Calculated properties

Task: estimate the LAK result for cubic NiTaSi (space group F-43m, cubic).
Answer: N(E) within ~0.2 eV of E_F 0.647 states/eV per atom and Fermi velocity averaged over the Fermi surface 4.083 10⁵ m/s

Q: What does MACE-MPA-0 (machine-learned potential) give for monoclinic TiSiO4 (space group C2, monoclinic) ((001) plane strained biaxially by +1.5%)?
A: The mean atomic volume is 20.5 Å³/atom.

Task: estimate the DFT (PBEsol) result for monoclinic SnGaScMgN4 (space group Pm, monoclinic).
Answer: lattice constant a 5.360 Å, b-axis length 3.369 Å, c-axis length 5.903 Å, ρ 4.887 g cm⁻³, average distance from each atom to its closest neighbor 2.013 Å and angle between the a and c axes of the conventional cell 90.19 °

Q: What does DFT-LDA give for cubic FeMn (space group Pm-3m, cubic)?
A: The N(E) within ~0.2 eV of E_F is 1.263 states/eV per atom, the Fermi velocity averaged over the Fermi surface is 2.847 10⁵ m/s, the electron spin polarization in an energy window around E_F is 53.80 % and the highest spin magnetic moment among all atomic sites is 1.589 μB.

Q: What does DFT (r2SCAN) give for a sheet of PbS?
A: The EA is 2.53 eV.

Q: What does rev-vdW-DF2 give for trigonal Pt5S7Se3 (space group P3m1, trigonal) (under uniaxial strain of +1.6% in the [1-100] direction, other dimensions fixed)?
A: The energy relative to the unstrained structure is 2.750 meV/atom and the uniaxial stress σ (positive in tension) is 3.001 GPa.

Q: What does PBE+D3(BJ) give for trigonal HfSSe (space group P3m1, trigonal)?
A: The mean atomic volume is 23.0 Å³/atom.

Q: What does DFT (PBEsol) give for rhombohedral ScGa3O6 (space group R3, rhombohedral) (R3 ordered phase, 39% dissimilar pairs)?
A: The ρ is 5.702 g cm⁻³, the average distance from each atom to its closest neighbor is 1.946 Å, the lattice constant a is 5.086 Å and the c-axis length is 27.31 Å.

Q: What does DFT (PBEsol) give for inverse perovskite PbBa3O (space group Pm-3m, cubic) (-2.4% biaxial (001) strain at constant perpendicular cell length)?
A: The average distance from each atom to its closest neighbor is 2.886 Å, the minimum first-shell distance around Pb is 3.752 Å and the maximum distance from Pb to its first-shell neighbors is 3.799 Å.

Task: estimate the DFT-LDA result for Sc4InN5 (space group R-3m) (-1% uniaxial strain along [11-20]).
Answer: energy relative to the unstrained structure 1.458 meV/atom and uniaxial stress σ (positive in tension) -3.996 GPa

Task: estimate the DFT-LDA result for CuO (space group P42/mmc) (+1.5% biaxial strain in the (001) plane).
Answer: mean atomic volume 10.5 Å³/atom
In the lab, unstrained CuO (C2/c) shows a volume of 10.13 Å³/atom (diffraction).

Task: estimate the PET-MAD-S 1.6 (machine-learned potential) result for trigonal ZnCdTe2 (space group P3m1, trigonal) (-1.5% [11-20] uniaxial strain).
Answer: lowest zone-centre optic mode frequency (negative when imaginary) 34.38 cm-1